Calculated properties

[AM05] CdHgTe2 (space group Pmc21, no. 26): cell volume per atom = 35.1 A^3/atom
[PBEsol] cubic PbZrO3 (space group Pm-3m, no. 221): calculated direct band gap = 2.351 eV
[PET-OMat-S (machine-learned potential)] sinoite (Si2N2O), -2.4% uniaxial strain along [010]: cell volume per atom = 12.0 A^3/atom; vs observed: unstrained Si2N2O (Cmc21): volume = 11.81 Å³/atom (diffraction)
[PBE] Ba2FeTaO6 (space group P4/mmm, no. 123), no spin: E − EFM (reference started ferromagnetic) = 1127 meV per Fe atom